DFT results

rocksalt BaSe (Fm3̄m), +2.4% biaxial strain in the (001) plane / GGA-PBE / cell volume per atom 38.6 Å3/atom [experimental value: unstrained BaSe (Fm-3m): volume 35.94 Å³/atom (diffraction)]
MgSnAs₂ (R3m) / PBE+D3(BJ) / cell volume per atom 27.4 Å3/atom
wurtzite AlN (P6₃mc), +1.6% biaxial strain in the (10-10) plane / MEAM (force field) / cell volume per atom 10.6 Å3/atom [experimental value: unstrained AlN (P63mc): volume 10.43 Å³/atom (diffraction)]
ordered Sn₀.₂Ge₀.₄Si₀.₄ (Cm), -1% biaxial strain in the (100) plane / GFN1-xTB (tight binding) / cell volume per atom 24.4 Å3/atom